Computed values

Formula  Symmetry  Theory  Remark  net magnetic moment μ [Bohr magnetons per atom]  measured
AlB2-type chromium diboride  P6/mmm  vdW-DF3-opt2  in its own antiferromagnetic order  0.00  -
rhombohedral Sr₃Cr₂O₈  R3̄m  RPBE  -  0.15  Sr3Cr2O8 (monoclinic, orbitally ordered, C2/c): saturation moment per atom = 0.1515 μB (single crystal, in a saturating field, 1.5 K, pulsed high-field magnetisation)
spinel cadmium chromium sulfide  Fd3̄m  r2SCAN+rVV10  -  0.86  saturation moment per atom = 0.793 μB (spinel, single crystal, 4.2 K, vapor transport grown)
orthoferrite TbFeO₃  -  LDA  4f moments left out  0.20  -
tetragonal LaCoGe₃  I4mm  vdW-DF2  -  0.00  -
hexagonal Sc₂Al  P6₃/mmc  HSE  in its own antiferromagnetic order  0.00  -
A15 trivanadium silicide  Pm3̄n  B3LYP  -  0.09  -
CdI2-type cobalt(II) bromide  -  BLYP  it relaxed far from the starting structure; in its own antiferromagnetic order  0.00  -
rhombohedral manganese phosphorus triselenide  R3̄  MS2  in its own antiferromagnetic order  0.00  -
orthorhombic GdPt  Pnma  optB86b-vdW  -  3.56  net moment = 3.35 μB/atom (at 4.2 K, from the spontaneous magnetisation)
tetragonal trinickel phosphide  I4̄  revPBE  -  0.00  -
L12 ScRh₃  -  PBE+D3  -  0.00  -
alpha-manganese(III) oxide  Pbca  PBE0  in its own antiferromagnetic order  0.00  -
cubic magnesium chromite  Fd3̄m  GGA-PBE  in its own antiferromagnetic order  0.00  -
Pd2Si  P-62m  r2SCAN+rVV10  -  0.00  -
chalcopyrite manganese germanium diphosphide  -  LAK  in its own antiferromagnetic order  0.00  -
h-lutetium manganite  P6₃cm  SCAN  in its own antiferromagnetic order  0.00  -
γ′-trinickel aluminide  Pm3̄m  rVV10  -  0.19  saturation moment per atom = 0.0563 μB (magnetization measurement)
tetragonal gadolinium cuprate  I4/mmm  B3LYP  in its own antiferromagnetic order  0.00  -
alpha-manganese sulfate  -  MS2  in its own antiferromagnetic order  0.00  -
perovskite gadolinium scandate  -  rVV10  in its own antiferromagnetic order  0.00  -
monoclinic chromium tetraphosphide  C2/c  LDA  -  0.00  -
monoclinic chromium(III) chloride  C2/m  r2SCAN0  -  0.75  CrCl3 (rhombohedral low-temperature phase, R-3): saturation moment per atom = 0.75 μB (in a saturating field, 2 K, magnetization)
hexagonal La₅Ge₃  P6₃/mcm  PBE+D3  -  0.00  -
Co2TiSi  Fm-3m  MS2  -  0.50  saturation moment per atom = 0.49 μB (L2_1)
O3-LiVO₂  -  AM05  -  0.00  -
Mn15Si26  I-42d  AM05  -  0.00  -
Ir3Ge7-type molybdenum antimonide  -  r²SCAN  -  0.00  -
filled skutterudite CeFe4P12  Im-3  rev-vdW-DF2  -  0.00  -
fcc strontium  -  OFR2  -  0.00  -
ureyite (NaCrSi₂O₆)  -  r²SCAN  -  0.30  -
monoclinic Tl₂CeP₂S₇  P2₁/c  r2SCAN+rVV10  -  0.08  -